1. c-hafnia: DFT (r2SCAN) hole mass (harmonic mean over directions) 0.713 m_e
2. wurtzite AlAs [P63mc], +1.5% uniaxial strain along [1-100]: CHGNet 0.3.0 (machine-learned potential) volume 23.6 Å³/atom; vs experiment: unstrained AlAs (F-43m): volume = 22.67 Å³/atom (diffraction)